compound	symmetry	system	theory	remark	result	experimental value
La4FeCuCo2Ge8	Cm	at 2.5 GPa	DFT-HSE06	-	mean atomic volume 18.9 Å3/atom	-
Nb2O5	C2/m	+3.38% shear strain between [100] and [010]	DFT-r2SCAN	-	hole conductivity effective mass (directional harmonic mean) 1.208 m₀; elastic strain energy 2.275 meV atom⁻¹; tangential stress 1.261 GPa	-
CaS2	Pna21	-	DFT-PBEsol	-	me* 0.66 m₀	-
hexagonal Sr3MnN3	No. 176	-	DFT-PBEsol	-	near-Fermi-level density of states (DOS, window half-width ≈ 0.4 eV) 0.468 states/eV per atom; spin polarisation of the electronic states near the Fermi level 54.23 %; largest on-site spin moment 0.990 μ_B	-
orthorhombic Ag2HgGeSe2Te2	No. 40	-	DFT-HSE06	doubtful: it includes the strain energy of another functional's geometry	enthalpy of formation -0.15 eV atom⁻¹	-
hexagonal Ba2TlPCl2	No. 187	ε_biax = +4.5% in the (0001) plane	MS2	-	mean atomic volume 36.9 Å3/atom	-
PNO2F6	C2/m	-2% biaxial strain in the (001) plane	MACE-MPA-0+D3(BJ) (machine-learned potential)	-	elastic strain energy 0.533 meV atom⁻¹; mean biaxial stress (tension positive) -0.345 GPa	-
anticotunnite magnesium germanide	-	ε_biax = -0.8% in the (001) plane	DFT-r2SCAN	-	lattice parameter along the a axis 6.989 Å; b 4.172 Å; c 8.059 Å; volumetric mass density 3.427 g/cm^3; average nearest-neighbor distance 2.698 Å; minimum distance from Ge to its nearest neighbors 2.644 Å	unstrained Mg2Ge (antifluorite, Fm-3m): density 3.08 g/cm³
trigonal B6P3AsSb2	No. 156	-	DFT-HSE06	-	theoretical E_gap 0.84 eV	-
Al7PSb6	I-4m2	-	DFT-r2SCAN	-	me* 0.27 m₀	-
monoclinic B2Al2P3Sb	No. 8	-	GAM	-	enthalpy of formation 0.21 eV atom⁻¹	-
Pb2Sn4Zn2SeS7	P1	-	DFT-r2SCAN	-	mean atomic volume 25.9 Å3/atom	-
Sr4Mg4SnSb3	Pm	-	PET-OMAD-S (machine-learned potential)	-	isotropic shear modulus μ (Hill approximation) 19.04 GPa; VRH Young's modulus 48.31 GPa; Poisson's ratio from the Hill-averaged bulk and shear moduli 0.269; polycrystalline longitudinal sound velocity 3.668 km/s; transverse acoustic velocity vT in polycrystalline form 2.062 km/s; Debye temperature derived from elastic moduli 222.9 K	-
tetragonal Co5AgCu	No. 107	-	DFT-r2SCAN	-	near-Fermi-level density of states (DOS, window half-width ≈ 0.2 eV) 0.792 states/eV per atom; spin polarisation of the electronic states near the Fermi level -68.18 %; largest on-site spin moment 1.929 μ_B	-
Mn3Sn	Pm-3n	on the lattice of V3Sn	DFT-HSE06	-	near-Fermi-level density of states (DOS, window half-width ≈ 0.2 eV) 0.406 states/eV per atom; spin polarisation of the electronic states near the Fermi level -67.06 %; isotropic shear modulus μ (Hill approximation) 80.54 GPa; VRH Young's modulus 206.4 GPa; elastic modulus C11 334.2 GPa; elastic modulus C12 69.23 GPa	-
chalcopyrite lithium indium telluride	-	-	PBEsol0	-	theoretical E_gap 2.77 eV	band gap 1.5 eV (tetragonal, direct)
Kr	Fm-3m	-	PBEsol+D3(BJ)	-	mean atomic volume 45.7 Å3/atom	-
trigonal Ta2CrGe3C6	No. 156	fixed Ta2TiGe3C6 cell	HISS	-	net magnetic moment μ 0.23 μB/atom	-
chalcopyrite cadmium germanium arsenide	No. 122	-	PET-OMat-S (machine-learned potential)	-	enthalpy of formation -0.08 eV atom⁻¹	formation enthalpy -64.8 kJ/mol, or -0.168 eV/atom
NbVRu3Ge2	R3m	-	PET-OMAD-S (machine-learned potential)	-	enthalpy of formation -0.39 eV atom⁻¹	-
hexagonal tin(II) telluride (SnTe)	No. 194	-	DFT-r2SCAN	-	volumetric mass density 6.221 g/cm^3; average nearest-neighbor distance 3.210 Å; lattice parameter along the a axis 4.393 Å; c 7.867 Å; d_min(Sn–any atom) 3.210 Å	SnTe (Fm-3m): density 6.48 g/cm³
Fe5Co2Ni	P42/mmc	-	DFT-PBEsol	-	net magnetic moment μ 2.17 μB/atom	-
orthorhombic copper gallium oxide (CuGaO2)	No. 43	-	DFT-PBEsol	-	lattice parameter along the a axis 6.529 Å; b 6.531 Å; c 8.750 Å; volumetric mass density 5.883 g/cm^3; average nearest-neighbor distance 1.917 Å	CuGaO2 (R-3m): density 6.034 g/cm³ (X-ray)
stannite Cu2HgSnSe4	No. 121	-	DFT-PBEsol	-	mean atomic volume 24.3 Å3/atom	volume 24.25 Å³/atom (diffraction)
hexagonal Nb4Ni3	No. 191	-	DFT-r2SCAN	-	bulk elastic modulus 206 GPa	-
tetragonal Nb2VSi2	No. 127	-	PET-OMat-S (machine-learned potential)	-	mean atomic volume 15.2 Å3/atom	-
orthorhombic aluminum titanate (Al2TiO5)	No. 58	ε_biax = +3% in the (010) plane	WC	doubtful	hole conductivity effective mass (directional harmonic mean) 3.175 m₀	-
triclinic Zn5HgTe6	No. 1	-	Stillinger-Weber (force field)	doubtful: it relaxed to a cell whose proportions differ from the given one's by over 8%	lowest optical phonon frequency at Γ (imaginary shown as negative) 38.36 cm^-1	-
cubic calcium indate (CaIn2O4)	No. 227	-	BEEF-vdW	-	me* 0.31 m₀	-
monoclinic Fe3Co2Ni7	No. 5	-	mBEEF	-	net magnetic moment μ 1.45 μB/atom	-
orthorhombic Li2HgSiSe4	No. 31	-	DFT-PBEsol	doubtful	hole conductivity effective mass (directional harmonic mean) 0.733 m₀	-
hexagonal MgWN2	No. 194	-	DFT-r2SCAN	-	volumetric mass density 10.13 g/cm^3; average nearest-neighbor distance 2.130 Å; lattice parameter along the a axis 2.909 Å; c 10.57 Å; average nearest-neighbor distance at the 6-coordinate Mg site 2.151 Å	a = 2.911, c = 10.586 Å (laboratory powder XRD)